Pt$_{2}$Si$_{3}$ (P6$_{3}$/mmc) was studied in DFT (r2SCAN), where its magnetic moment per atom equals 0.00 μ_B/atom.
Within DFT (r2SCAN), Sc$_{3}$AsTe$_{3}$ (P2$_{1}$/m) is found to have a crystallographic density D$_{x}$ of 5.19 g cm⁻³, a formation energy ΔE$_{cp}$ relative to the most competing phases of 52 meV per atom, a cohesive energy of 4.54 eV per atom and a density of states at the Fermi level of 0.10 per eV per atom.
NaCaPt2Ge (C2) was studied in DFT (r2SCAN), where its bulk modulus B$_{0}$ equals 75 GPa.
Within DFT (r2SCAN), Sr$_{3}$ScCrO$_{6}$ (R$\bar{3}$c) is found to have a volume of 13.4 Å³/atom.
The (111) face of ordered GaSb$_{0.125}$As$_{0.875}$ (F$\bar{4}$3m) was studied in DFT (r2SCAN) (remark: may be polar), where its surface energy per unit area equals 0.96 J/m2.
Within DFT (r2SCAN), DyCoSi (Pnma) is found to have an elongation of the crystal's equilibrium form of 1.29, a flatness of the Wulff polyhedron of 1.006, a surface area fraction of the dominant form on the equilibrium crystal shape of 45 %, a surface energy weighted by Wulff facet area fractions of 1.43 J/m2, a formation energy ΔE$_{f}$ for a 5 nm crystallite of -0.497 eV per atom and a particle sphericity from the Wulff construction of 0.92.
Within r²SCANh, Sn$_{8}$TaNb$_{7}$O$_{28}$ (Cm) is found to have a magnetic moment per atom of 0.00 μ_B/atom.
BaLaAgTe$_{3}$ (Cmcm) was studied in DFT (r2SCAN), where its magnetic moment per atom equals 0.00 μ_B/atom.
Within DFT (r2SCAN), the (211) face of pyrochlore Lu$_{2}$Ru$_{2}$O$_{7}$ (on: cation) (remark: with the NH3 split) is found to have an adsorption energy of NH$_{3}$ at a cation site of -2.51 eV.
Within DFT (r2SCAN), Dy$_{2}$Fe$_{14}$Al$_{3}$ (R$\bar{3}$m) is found to have a volume of 14.1 Å³/atom.
The (110) face of Lu$_{3}$TlC (Pm$\bar{3}$m) was studied in DFT (r2SCAN), where its surface energy per unit area equals 1.61 J/m2.
Within hybrid DFT (HSE06), MgMo$_{2}$O$_{4}$ (Fd$\bar{3}$m) is found to have a computed E$_{g}$^dir of 2.62 eV and a crystallographic density D$_{x}$ of 5.71 g cm⁻³.
The (001) surface of La5AuTe4 (I4/mmm) was studied in the study of adsorption in HSE06+D4 (starting from r²SCAN+rVV10's structures), where its O adsorption energy (HSE06+D4) equals -1.28 eV, its S adsorption energy (HSE06+D4) equals -1.64 eV and its HSE06+D4 adsorption energy difference (O minus S) equals 0.361 eV.
Within an optimally tuned hybrid (PBE-based), scheelite LiYF$_{4}$ is found to have an optimally tuned short-range exact-exchange fraction of 44.8 % and a position variance ⟨r²⟩ − ⟨r⟩² of the tuning Wannier function of 0.59 Å².
ZnV2O6 (P-1) was studied in r²SCAN+U, where its computed E$_{g}$^dir equals 2.64 eV. Measurements on ZnV2O6 (C2/m) find a smallest direct gap of 2.6 eV (powder, diffuse reflectance).
SbSiTe3 (P-31m) was studied in HSE06+D3, where its volume equals 29.8 Å³/atom.
Within hybrid DFT (HSE06), HfGeTe$_{4}$ (Cmc2$_{1}$) is found to have a computed band gap of 0.82 eV. Measurements on it find an optical gap of 0.6 eV (assuming an indirect gap, at room temperature, from a Tauc plot of absorption).
The (10-10) surface of LaRu3B2 (P6/mmm) was studied in DFT (r2SCAN) (remark: on (10−10), next to La and Ru), where its final-state energy for H$_{2}$O dissociation onto adjacent sites (r2SCAN) equals -2.35 eV.
Ga$_{4}$SiS$_{4}$ (Pa$\bar{3}$) was studied in DFT (r2SCAN), where its energy of the next band above the CBM at the same k-point, relative to the CBM equals 0.13 eV, its smallest energy separation to the next band among states near the valence band maximum equals 0.00 eV, its lowest hole effective mass in any crystal direction equals 1.04 m_0, its largest principal effective mass of holes equals 1.04 m_0, its abs(E$_{v}$↑ − E$_{v}$↓) equals 0.00 eV and its energy separation to the next band at the valence band maximum equals 0.00 eV.
podlesnoite (BaCa$_{2}$(CO$_{3}$)$_{2}$F$_{2}$) was studied in r²SCAN+rVV10, where its hole polaron level above the VBM equals 2.20 eV and its self-trapped hole (STH) binding energy equals 0.924 eV.
Within DFT (r2SCAN), the (131) surface of Sc3Te (Cmcm) is found to have a surface energy per unit area of 0.98 J/m2.
Within DFT (r2SCAN), RbCdBr3 (Pnma) is found to have a crystallographic density D$_{x}$ of 4.55 g cm⁻³, a formation energy ΔE$_{cp}$ relative to the most competing phases of -17 meV per atom and a cohesive energy of 2.63 eV per atom. In the lab, it shows a density of 4.68 g/cm³ (NH4CdCl3 type).
ThNiSi (I4$_{1}$md) was studied in DFT (r2SCAN), where its heat of formation equals -0.83 eV per atom.
Within r²SCAN+U, Rb7Na4PbCe4F24 (P2) is found to have a volume of 18.4 Å³/atom.
Ba$_{2}$ZnAs$_{2}$ (Ibam) was studied in DFT (r2SCAN), where its bulk modulus B$_{0}$ equals 41 GPa.
LuHfIr$_{2}$ (P4/mmm) was studied in DFT (r2SCAN), where its current spin polarisation (positive for majority spin) equals 0.00 %, its lowest Drude plasma frequency in any crystal direction equals 3.42 eV, its largest plasma energy ħω_p along any direction equals 6.96 eV, its ρλ product equals 13.5 10⁻¹⁶ Ω m², its best-axis resistivity scaling figure of merit ρ$_{0}$ × λ equals 7.4 10⁻¹⁶ Ω m² and its worst-axis ρλ product equals 22.8 10⁻¹⁶ Ω m².
Within DFT (r2SCAN), a neutral Ga monovacancy (V$_\text{Ga}$) in MgGa$_{2}$GeN$_{4}$ (I$\bar{4}$2m) (at the Ga-rich extreme) is found to have an energy of formation of 7.42 eV.
The (105) face of Ta$_{3}$Cu$_{2}$ (I4/mmm) was studied in r²SCAN+rVV10, where its surface energy per unit area equals 2.81 J/m2.
MgHf$_{2}$N$_{3}$ (Immm) was studied in DFT (r2SCAN), where its magnetic moment per atom equals 0.00 μ_B/atom.
Within r²SCAN+rVV10, Rb$_{2}$SiTe$_{5}$ (I4/mcm) is found to have a heat of formation of -0.61 eV per atom.
Rb$_{2}$TiTe$_{2}$Se (P$\bar{1}$) was studied in r²SCAN+rVV10, where its heat of formation equals -1.21 eV per atom.
Sc7Sb2Te2 (Imm2) was studied in a learned potential, on slabs that it relaxed and DFT didn't, where its weighted surface energy ⟨γ⟩ from the Wulff construction (slabs optimised with an ML potential, not with DFT) equals 1.06 J/m2, its relative area of the predominant {hkl} family on the equilibrium crystal shape (ECS), from MLIP-optimized slabs without DFT reoptimization equals 22 %, its equilibrium morphology flatness from MLFF-optimised slabs without DFT re-optimisation equals 1.089, its Wulff shape elongation (MLIP-relaxed slabs, no DFT relaxation) equals 1.06 and its sphericity of the equilibrium crystal shape from slabs relaxed with a machine-learning potential rather than DFT equals 0.96.